Computed values

With MACE-MPA-0 (machine-learned potential), we obtain for CrCu2ZnN [P4/mmm] (-4.5% biaxial strain in the (001) plane) a ΔE vs. the undeformed cell of 34.09 meV per atom and a half-trace of the in-plane stress tensor (compression negative) of -11.90 GPa.
With SCAN+rVV10, we obtain for Hf₄C₂AsS [P6̄m2, no. 187] (remark: doubtful: it includes the strain energy of another functional's geometry) a formation energy from the elements of -1.31 eV per atom.
Calculations on LaNiSi [I41md] (on the lattice of SmNiSi) with DFT-PBEsol yield a N(E) within ~0.2 eV of EF of 0.731 states/eV per atom.
Calculations on LaHgGa₂Al₄ [P4/mmm, no. 123] with PBEsol+D3 yield a N(E) within ~0.2 eV of EF of 0.336 states/eV per atom.
With DFT (r2SCAN), we obtain for K₃TaSeTe₃ [R3m, no. 160] an elastic stiffness constant C44 of 5.70 GPa.
Calculations on Ag₂FeCuP₂O₈ [P4̄, no. 81] (on the lattice of Ag2FeCuAs2O8) with hybrid DFT (HSE06) (remark: doubtful: it relaxed to a cell whose proportions differ from the given one's by over 8%) yield a maximum local spin moment of 3.570 μ_B.
With hybrid DFT (HSE06), we obtain for GaSbO4 [C2/m] a calculated direct gap Eg,dir of 3.333 eV.
Experiment gives Pt (Fm-3m) a density of 21.4 g/cm³ (cubic) and a = 3.924 Å (fcc). With DFT-PBEsol, we obtain for face-centered cubic Pt a crystallographic density Dx of 21.58 g/cc, a nearest-neighbor distance averaged over all atoms of 2.769 angstrom, a lattice constant a of 3.916 angstrom and an average of the 12 shortest interatomic distances from the Pt site of 2.769 angstrom.
With BLYP, we obtain for NbIrSi [Pnma] (remark: doubtful: it includes the strain energy of another functional's geometry) a formation energy from the elements of -0.64 eV per atom.
Calculations on CrAg₅P [P4/mmm, no. 123] (on the lattice of CrPd5P) with DFT (r2SCAN) yield a calculated VBM–CBM gap of 0.00 eV.
With MS-PBEl, we obtain for Ta₆C [P3̄1m, no. 162] a N(E) within ~0.2 eV of EF of 0.817 states/eV per atom.
With PBEsol+SOC, we obtain for LaMnNP [P4/nmm, no. 129] a calculated VBM–CBM gap of 0.00 eV.
Calculations on NiOF₃ [C2/m, no. 12] with rVV10 yield a formation energy from the elements of -1.27 eV per atom.
As measured, MgCu4Sn (F-43m) has a = 7.042 Å. Calculations on MgCu4Sn [F-43m] with DFT (r2SCAN) yield a lattice constant a of 6.992 angstrom, a crystallographic density Dx of 7.718 g/cc, a nearest-neighbor distance averaged over all atoms of 2.607 angstrom, a minimum first-shell distance around Cu of 2.461 angstrom and a longest Cu–X distance (X = first-shell neighbor) of 2.483 angstrom.
Calculations on Nb₇C₂N₅ [Immm, no. 71] (-2% biaxial strain in the (010) plane) with DFT (r2SCAN) yield a N(E) within ~0.4 eV of EF of 0.414 states/eV per atom, a ΔE vs. the undeformed cell of 19.93 meV per atom and a half-trace of the in-plane stress tensor (compression negative) of -15.13 GPa.
Calculations on GaO [P41212] with DFT-PBEsol yield a bulk elastic modulus of 95 GPa.